| Compound | Symmetry | System | measured | Method | Result |
|---|---|---|---|---|---|
| InAu6 | C2/m | - | - | optB86b-vdW | density of states N(E) averaged over approximately EF ± 0.4 eV 0.295 states/eV per atom |
| Ga6N3PAs2 | P31m | - | - | DFT (r2SCAN) | density of states N(E) averaged over approximately EF ± 0.4 eV 0.087 states/eV per atom |
| In2SiSTe2 | Fmm2 | - | - | r2SCAN-L | density of states N(E) averaged over approximately EF ± 0.4 eV 0.433 states/eV per atom |
| Sn2Se3 | C2/m | - | - | DFT (r2SCAN) | density of states N(E) averaged over approximately EF ± 0.4 eV 0.389 states/eV per atom |
| Y4Hf3ZrPb4 | C2/m | on the lattice of Y4Hf3ZrSb4 | - | hybrid DFT (HSE06) | density of states N(E) averaged over approximately EF ± 0.4 eV 0.909 states/eV per atom |
| Pt3RuCa2 | R-3m | - | - | DFT (r2SCAN) | density of states N(E) averaged over approximately EF ± 0.4 eV 0.759 states/eV per atom; Voigt–Reuss–Hill shear modulus 65.67 GPa; Hill-averaged Young's modulus 171.9 GPa; highest phonon frequency at q = 0 for the cell used in the calculation 230.7 cm^-1; ν_VRH 0.309; longitudinal wave speed cL in a polycrystal 4.532 km/s |
| Zr2ZnAgIn2 | P-6m2 | - | - | DFT (PBEsol) | density of states N(E) averaged over approximately EF ± 0.4 eV 0.559 states/eV per atom; highest phonon frequency at q = 0 for the cell used in the calculation 218.1 cm^-1 |
| CrN | I4/mmm | - | CrN (orthorhombic antiferromagnetic, Pnma): ordered moment 2.36 μB (for Cr, neutron diffraction) | DFT (PBEsol) | density of states N(E) averaged over approximately EF ± 0.4 eV 0.794 states/eV per atom; largest local spin magnetic moment μ_spin 1.957 μ_B |
| Pt6SnPb5 | R32 | - | - | DFT (r2SCAN) | density of states N(E) averaged over approximately EF ± 0.4 eV 0.424 states/eV per atom; highest phonon frequency at q = 0 for the cell used in the calculation 166.7 cm^-1; enthalpy of mixing ΔH_mix from the P63/mmc end members PtSn and PtPb 0.654 meV per atom |
| Al2GaNAs2 | Cm | - | - | hybrid DFT (HSE06) | density of states N(E) averaged over approximately EF ± 0.4 eV 0.056 states/eV per atom |
| Al3Zn3Cu3Ni2Co | Cmm2 | - | - | DFT (PBEsol) | density of states N(E) averaged over approximately EF ± 0.4 eV 0.441 states/eV per atom; Voigt–Reuss–Hill shear modulus 45.95 GPa; Hill-averaged Young's modulus 125.2 GPa; highest phonon frequency at q = 0 for the cell used in the calculation 348.6 cm^-1; enthalpy of mixing ΔH_mix from the P4mm end members NiCuZnAl and CoCuZnAl 7.248 meV per atom; ν_VRH 0.362 |
| CaYTeSe | Cm | - | - | DFT (LDA) | density of states N(E) averaged over approximately EF ± 0.4 eV 0.415 states/eV per atom |